Compound & Space group & experiment & Functional & Result \\
\hline
Li$_{2}$CoMn(PO$_{4}$)$_{2}$ & P2$_{1}$/m & - & HSE06 hybrid DFT & computed minimum direct band gap 4.45 eV \\
γ′-V$_{2}$O$_{5}$ & - & V2O5 (Pmmn): smallest direct gap = 2.3 eV (powder, diffuse reflectance), optical gap = 2.31 eV (powder, diffuse reflectance) & HSE06 hybrid DFT & computed minimum direct band gap 3.33 eV; computed band-gap energy (incl. SOC) 3.05 eV \\
BaHgBr$_{4}$ & I4$_{1}$/a & - & HSE06 hybrid DFT & computed minimum direct band gap 3.49 eV; computed band-gap energy (incl. SOC) 3.33 eV; computed direct band gap with SOC 3.33 eV \\
Zr$_{3}$Ni$_{4}$Sb$_{4}$ & I$\bar{4}$2m & - & HSE06 hybrid DFT & computed minimum direct band gap 1.33 eV; computed band-gap energy (incl. SOC) 0.82 eV; computed direct band gap with SOC 1.29 eV \\